First-principles data

ZnLa4Ca [P4/mmm, No. 123]; r²SCAN; Zn quadrupolar coupling constant CQ (absolute value) 4.56 MHz; frequency of the uppermost Zn NQR line 1.33 MHz
Cu2GeSe3 [Cc, No. 9]; GW (G₀W₀@HSE06); calculated direct band gap 0.55 eV [expt.: band gap = 0.81 eV (300 K, optical absorption edge)]
Bi2Ca [Cmcm, No. 63]; r²SCAN+rVV10; width of the hyperbolic region 0.47 eV
melt-quenched amorphous lanthanum-silicon-oxygen (18.2 at.% La, 18.2 at.% Si and 63.6 at.% O), interstitial Ag, mean value for the sites sampled; HSE06 (remark: this method missed its lab check; a learned potential made the glass; only 3 of 6 sites gave a value; often inside a band); unrelaxed charge transition level from E_VBM, +2 → +3 in the +2 geometry -0.84 eV; vertical (Franck–Condon) +2 → +3 transition level below the CBM 6.62 eV
GdMg2MnH8 [P-3m1]; r²SCAN + spin-orbit coupling; Gd orbital magnetic moment (spin quantization axis along c) 0.010 μB; Mn orbital magnetic moment (spin quantization axis along c) 0.001 μB; gadolinium orbital moment m_orb for S ∥ a 0.025 μB; manganese orbital moment m_orb for S ∥ a -0.002 μB
alumotantite (TaAlO4), W-on-Ta substitution, optimal growth conditions for forming the defect; r²SCAN with HSE06 band edges; formation energy in the +1 charge state with the Fermi level at the valence band maximum -2.92 eV; formation energy in the 0 charge state with the Fermi level at the valence band maximum 0.80 eV; formation energy in the -1 charge state with the Fermi level at the valence band maximum 4.92 eV; formation energy in the -2 charge state with the Fermi level at the valence band maximum 9.63 eV
Rb4CmF10 [P-1, No. 2]; r²SCAN; electron effective mass for density of states calculations 12 m_e; effective conduction band density of states (300 K) 1e+21 cm⁻³; energy offset of the next same-spin conduction band 0.71 eV; absolute energy difference between the majority- and minority-spin conduction band edges 2.47 eV; effective hole mass 39 m_e; mdh* 14 m_e
Ti2Pd5Cu [I4/mmm]; r²SCAN + spin-orbit coupling; MAE per unit volume 0.049 MJ/m³; MCA energy 0.018 meV per magnetic atom